Crystal	Space group	System	Method	Remark	Result	measured
orthorhombic indium titanate	Pnma, No. 62	ion: O, by: vacancy, directions: 1	r²SCAN (on a learned potential's structures, which DFT didn't relax again where its forces were small, with any size correction from that potential's own relaxations)	-	O vacancy migration barrier along the lowest-energy path 0.76 eV	-
cubic Li1 Pt2(211) surface	Fd-3m, No. 227	-	r²SCAN	-	specific surface energy 1.45 J m⁻²	-
monoclinic Cd2 Se1 Te3 Zn2	C2, No. 5	Li at an interstitial site (Li_i)	r²SCAN	-	partial atomic volume of a single added Li atom 20.1 Å3; change in total magnetization of the cell upon insertion of one Li atom 0.00 μ_B	-
tetragonal Al6 Co5 Mn1	P4/mmm, No. 123	-	r²SCAN	-	E_form -0.49 eV/atom	-
orthorhombic Be1 Cd1 Te2	Pna21, No. 33	-	r²SCAN+rVV10	-	E_form -0.47 eV/atom	-
tetragonal Ag1 Al1 Cd2 Se4	I-42m, No. 121	-	HSE06	-	calculated E_g (direct) 1.86 eV	-
BaAg2SnS4	I-42m	-	HSE06	-	net magnetic moment μ 0.00 Bohr magnetons per atom	-
tetragonal Ge1 O2 Sc2	I4/mmm, No. 139	-	r²SCAN+rVV10	-	net magnetic moment μ 0.00 Bohr magnetons per atom	-
orthorhombic Cu1 Si1 Y2	Amm2, No. 38	-	r²SCAN+rVV10	-	volume 22.0 Å³/atom	-
hexagonal Ba1 O9 Si3 Sn1	P-6c2, No. 188	-	HSE06	-	calculated E_g (direct) 6.02 eV; calculated band gap including spin-orbit coupling 5.80 eV; density ρ 4.12 g/cc; energy relative to competing phases -28 meV/atom	-
CuMo2O7	P2/c	-	HSE06	-	net magnetic moment μ 0.00 Bohr magnetons per atom	-
hexagonal zinc telluride	P6422, No. 181	Co at an interstitial site (Co_i)	the study of a defect (r²SCAN+rVV10, against HSE06's band edges)	-	formation energy of the defect with the Fermi level at mid-gap, under growth conditions that favour it 1.38 eV; interstitial formation energy at mid-gap (elemental reference) 1.38 eV	-
orthorhombic Ba1 Mg1 Te2	Pnma, No. 62	-	HSE06	-	calculated E_g (direct) 2.02 eV; calculated band gap including spin-orbit coupling 1.87 eV	-
tetragonal Pd1 Ta1	P4/nmm, No. 129	-	the RPA on formation and cohesion (on r²SCAN's orbitals)	-	ACFDT-RPA formation energy -0.39 eV/atom; E_coh (RPA) 6.21 eV/atom	-
CsSbF6	R-3	-	r²SCAN	-	E_form -2.80 eV/atom	-
NaNb3O8	P21/c	-	r²SCAN	-	volume 12.2 Å³/atom	NaNb3O8 (Pmmn): volume = 14.05 Å³/atom (diffraction)
orthorhombic Al1 N1 Zr3	Cmcm, No. 63	-	PBEsol	-	E_form -1.07 eV/atom	-
Ti2Rh5Al	Pbam	compare: mixture	RPBE	-	V_RPBE 14.52 Å³/atom; ΔE_f (RPBE) -0.837 eV/atom	-
Sc3CoGa3	C2/m	(20-1) surface	r²SCAN	on (20−1), with the saddle 0.67 eV below the gas	r2SCAN E_act for surface dissociation of H2O (gas-phase initial state) 0.00 eV	-
monoclinic Bi1 Hg1 Sb1	C2/m, No. 12	-	r²SCAN+rVV10	-	net magnetic moment μ 0.00 Bohr magnetons per atom	-
cubic SrTiO3	Pm-3m	-	r²SCAN+rVV10	-	shear modulus μ 109 GPa; E 271 GPa	shear modulus = 117 GPa (perovskite, isotropic aggregate value), Young's modulus = 267 GPa
monoclinic Ca2 Ga1 Pt2	C2/c, No. 15	-	r²SCAN	-	volume 21.1 Å³/atom	-
orthorhombic B2 Nb1 Ni1	Pnma, No. 62	-	RPBE	-	DFT-RPBE adsorption energy E_ads of H -0.73 eV	-
orthorhombic Cu1 Nd2 Sn6(130) surface	Cmmm, No. 65	-	r²SCAN	-	specific surface energy 0.83 J m⁻²	-
monoclinic Bi1 Sb3 Se6	P21/m, No. 11	-	G0W0@r²SCAN (with r²SCAN's spin-orbit coupling added)	-	calculated G0W0+SOC direct band gap 0.87 eV; calculated E_g,dir − E_g (G0W0+SOC) 0.21 eV	-
triclinic Br8 Mn7 O18 Sb10	P-1, No. 2	-	r²SCAN+U+rVV10	-	site magnetic moment (max.) 4.21 μ_B; magnetisation μ_0M 0.00 T; energy by which FM order is favored over the best competing order -5 meV per magnetic atom	-
cubic Co17 Ni12(110) surface	I-43m, No. 217	-	r²SCAN	-	work function φ 4.65 eV	-
tetragonal tungsten digermanide	I4/mmm, No. 139	-	r²SCAN	-	net magnetic moment μ 0.00 Bohr magnetons per atom	-
GeIrSe	P21	-	G0W0 with spin-orbit coupling	-	calculated bandgap 1.16 eV	-
orthorhombic Bi4 Cu4 Se9	Pnma, No. 62	-	HSE06	-	calculated bandgap 1.02 eV	-
Mg4CdTe5	I-4	-	the study of doping limits (r²SCAN+rVV10, against HSE06's band edges)	-	p-type pinning level E_pin − E_VBM 0.25 eV; n-type doping limit below the CBM 0.299 eV	-
cubic Al2 Hg1 S4	Fd-3m, No. 227	-	r²SCAN	-	E_form -0.97 eV/atom	-